DFT results

We ran HSE03 on ordered In0.75Al0.25Sb (space group P3m1) and found that its calculated smallest direct gap is 0.556 eV.
When TiTa (space group Cmmm) is calculated with EAM (force field), the volume is 17.9 Å³/atom.
We ran PET-OMat-S (machine-learned potential) on BaMnAlIn2 (space group P4/mmm) and found that its shear modulus (Hill average) is 35.51 GPa, its Young's modulus (Hill average) is 85.56 GPa, its Poisson's ratio (Hill average) is 0.205, its longitudinal speed of sound in a polycrystal is 4.037 km/s, its transverse speed of sound in a polycrystal is 2.460 km/s and its elastic Debye temperature is 275.2 K.
When a neutral magnesium-on-gold antisite defect (Mg_Au) (site 3 of 3) in Ba2MgAu4Ge3 (space group P-4m2) (30-atom cell) is calculated with HSE06, the density of states within about 0.4 eV of the Fermi level is 0.374 states/eV per atom.
When a (100) film of Fe2Pd8Ag (about 13 Å thick (on the ordered crystal's own axes), with Ni for the outermost Fe) is calculated with PBEsol, the net magnetic moment is 0.56 μB/atom.
When a neutral germanium-on-silicon antisite defect (Ge_Si) (site 2 of 3) in ordered CoNiSi1.5Ge2.5 (space group Cm) (36-atom cell, from the pure elements) is calculated with HSE06 (remark: doubtful: it includes the strain energy of another functional's geometry), the formation energy is 0.24 eV.
When the neutral hydrogen interstitial (H_i) in SrMgCu2Si2 (space group P-3m1) (24-atom cell, from the pure elements) is calculated with WC (remark: doubtful: it includes the strain energy of another functional's geometry), the formation energy is -0.45 eV.
When a neutral vacancy on the germanium sublattice (V_Ge) (site 2 of 3) in IrGe2 (space group C2/m) (36-atom cell) is calculated with r2SCAN+SOC (remark: doubtful), the density of states within about 0.4 eV of the Fermi level is 0.366 states/eV per atom.
We ran r²SCAN on a (0 1 0)-oriented surface of Hf2TiN (space group Immm) (8.1 Å film) and found that its calculated band gap is 0.00 eV.
When FeTi2Si2 (space group P4/mbm) is calculated with BEEF-vdW, the density of states within about 0.2 eV of the Fermi level is 0.610 states/eV per atom, the spin polarisation near the Fermi level is -0.08 % and the largest spin moment on one atom is 1.623 μB.
When selenium substituting for sulfur (Se_S) (site 2 of 6) in AgP2BiS6 (space group P-1) (1 in 24) is calculated with HSE06, the calculated widest gap near the Fermi level is 1.991 eV and the calculated gap between filled and empty levels is 1.991 eV. In the lab, undoped AgP2BiS6 (P-1) shows a band gap of 1.7 eV (powder, 295 K, diffuse reflectance).
We ran PBEsol+SOC on Mn2FeB2 (space group P4/mbm) and found that its calculated band gap is 0.00 eV.